Crystal  Space group  Case  observed  Method  V/N [Å^3/atom]
Cu2CdB2O6  P21/c  -  volume = 10.79 Å³/atom (diffraction)  r²SCAN  11.0
ZnCo(PO4)(OH)  P-1  -  -  r2SCAN+U  11.8
SrGaH5  P21  -  -  r²SCAN  10.5
orthorhombic Hg₃AsF₆  Immm  -  -  rev-vdW-DF2  25.1
Be2AlF7  P63/m  -  -  r2SCAN+rVV10  12.2
tetragonal ordered TaPdGa₀.₅Al₀.₅  P4̄m2  -  -  HSE06  17.9
rhombohedral Al₂KAs₂  R3̄m  -  -  r2SCAN+rVV10  25.5
Li3MgCd2Sb3  Imm2  -  -  optB86b-vdW  24.6
trigonal lead bromide chloride  P3m1  -  -  rev-vdW-DF2  33.2
orthorhombic GaC₂N₃  Cmcm  -  -  optB86b-vdW  15.0
SnSb4  R-3m  -  -  rev-vdW-DF2  29.5
cubic MnVGe  F4̄3m  -  -  r²SCAN  16.2
NaLaSe2  R-3m  -  -  HSE06  28.6
trigonal Na₃H₃Se₂S  P3m1  -  -  r2SCAN+rVV10  18.1
tetragonal V₂ScYO₈  I4̄m2  -  -  r²SCAN  12.5
rock-salt zirconium monoboride  -  -  -  r²SCAN  14.8
SbF3  R3m  -  SbF3 (Ama2): volume = 16.76 Å³/atom (diffraction)  r2SCAN+rVV10  15.8
Fe5Co4Si3  P3m1  -  -  r²SCAN  10.8
Sc3RhC4  Immm  -  Sc3RhC4 (C2/m): volume = 11.55 Å³/atom (diffraction)  r2SCAN+rVV10  11.5
trigonal CdAu₅  P3₁12  non-spin-polarized  -  r²SCAN  17.9
monoclinic trilithium niobate  C2  -  Li3NbO4 (C2/m): volume = 9.39 Å³/atom (20 K, diffraction)  r²SCAN  9.2
orthorhombic MgLi₂H₄  Cmmm  -  -  r²SCAN  10.2
orthorhombic LiSbS₂  Fdd2  -  -  r2SCAN+rVV10  20.5
L12 PdCu3  Pm-3m  -  volume = 12.56 Å³/atom (diffraction)  r²SCAN  12.4
Mg2Pd4GeSi  P4/mmm  -  -  r²SCAN  14.8
monoclinic Y₃CI₄  C2/m  -  -  r2SCAN+rVV10  30.4
rhombohedral WPb₂CaO₆  R3  -  -  r2SCAN+rVV10  14.2
cubic NbZr₃N₄  Pm3̄m  -  -  r²SCAN  11.7
cubic PdMgLiSb  F4̄3m  -  -  r²SCAN  17.2
trigonal ReZn₂KN₄  P3  -  -  r²SCAN  16.3
hexagonal Ga₃Ta₂Hf₃H  P6₃/mcm  -  -  r²SCAN  16.2
CuCd2GaTe4  I-42m  -  -  r2SCAN+rVV10  30.6